DFT results

Formula, Symmetry, Case, Method, Result, measured
β-HgS, -, -, MS-PBEl, V/N 26.5 Å^3/atom, volume 25.05 Å³/atom (diffraction)
Y3Au2Ga, P4/mmm, -0.75% uniaxial strain along [100], hybrid DFT (HSE06), density of electronic states g(E) within roughly 0.2 eV on either side of the Fermi level 0.435 states/eV per atom; E_strained − E_unstrained 0.236 meV per atom; σ_uniaxial (tensile > 0) -0.645 GPa, -
KLaSi2O6, Fm-3m, -, r²SCAN+D3(BJ), min. optical phonon freq. at Γ (imag. as negative) 199.6 cm-1; direction-averaged optical dielectric constant 3.991; zero-frequency electronic refractive index (directional average) 1.998; linear birefringence (e-ray index minus o-ray index) 0.000, -
rhombohedral BaBi₂S₄, "R-3m, No. 166", -, r²SCAN+rVV10, formation energy -1.01 eV per atom, -
monoclinic In₄Se₃S, "Cm, No. 8", -, HSE06+D3(BJ), formation energy -0.62 eV per atom, -
rhombohedral Y₃Sc₂Ga₂N₇, "R-3m, No. 166", -, DFT (r2SCAN), calculated density 5.790 g cm⁻³; average nearest-neighbor distance 2.285 Å; unit-cell edge length a 3.278 Å; c lattice constant 54.93 Å; mean distance between the gallium site and the 6 closest atoms 2.221 Å, -
Na2CdPbS2Se2, Fmm2, -, DFT-PBEsol, "arithmetic mean of the Voigt and Reuss shear moduli 5.77 GPa; polycrystalline Young's modulus (Hill) 16.30 GPa; Poisson's ratio (Hill) 0.412; longitudinal sound velocity vl (polycrystalline) 3.040 km s⁻¹; speed of sound (shear waves, polycrystal) 1.173 km s⁻¹", -
tetragonal Gd₂BiO₂, "I4/mmm, No. 139", -, MACE-MPA-0 (machine-learned potential), min. optical phonon freq. at Γ (imag. as negative) 49.77 cm-1, -
orthorhombic Li₅AuCu₄, "Cmmm, No. 65", -, PET-OMat-S (machine-learned potential), min. optical phonon freq. at Γ (imag. as negative) 54.23 cm-1, -
rhombohedral Co₂Ge₂STe₃, "R3m, No. 160", in the unit cell of Sn₂Ge₂STe₃, hybrid DFT (HSE06), magnetic moment per atom 0.18 μB/atom, -
AlB2N3, Cmc21, +2% biaxial strain in the (001) plane, DFT-PBEsol, E_strained − E_unstrained 12.28 meV per atom; average in-plane stress (σxx + σyy)/2 (tensile > 0) 13.47 GPa, -
rhombohedral CaAgSeCl, "R-3m, No. 166", +1.5% equibiaxial strain in (0001), revPBE0, calculated smallest valence-to-conduction band gap at the same k-point 3.369 eV, -
tetragonal AgMn₂InTe₄, "I-42m, No. 121", +1.5% equibiaxial strain in (001), PBEsol+U, largest local magnetic moment (spin contribution) 4.554 Bohr magnetons, -
orthorhombic Nb₂Pd₂LiAg, "Amm2, No. 38", -, DFT (r2SCAN), calculated density 8.892 g cm⁻³; average nearest-neighbor distance 2.707 Å; unit-cell edge length a 4.662 Å; length of lattice vector b 4.668 Å; c lattice constant 8.813 Å; mean distance between the niobium site and the 10 closest atoms 2.805 Å, -
tetragonal Ti₂FeIr₂PdAl₂, "P-4m2, No. 115", -2% equibiaxial strain in (001), HSE12s, calculated energy gap 0.00 eV, -
HfZrMoPd, P4mm, -, DFT-PBEsol, formation energy -0.43 eV per atom, -